Computed values

orthorhombic silver tetraiodobismuthate [Imma], under +3% shear between [100] and [001]
functional: r²SCAN+rVV10
calculated bandgap energy: 1.25 eV
experiment: unstrained AgBiI4 (rudorffite, hexagonal setting, R-3m): band gap = 1.72 eV (powder, UV-vis diffuse reflectance)

tetragonal dipotassium tetrachloroplatinate [P4/mmm]
functional: DFT-HSE06
calculated E_g^dir: 3.410 eV

monoclinic Ge₅N₈Si [Pm], uniaxial strain ∥ [001]: +1.5%
functional: PET-OMAD-S (machine-learned potential)
elastic strain energy: 1.801 meV/atom
longitudinal stress in uniaxial tension (+) or compression (−): 3.273 GPa

orthorhombic lead metastannate [Amm2]
functional: GW (G0W0@PBE)
calculated bandgap energy: 1.88 eV
experiment: PbSnO3 (Fd-3m): band gap = 2.8 eV (powder, UV-vis diffuse reflectance)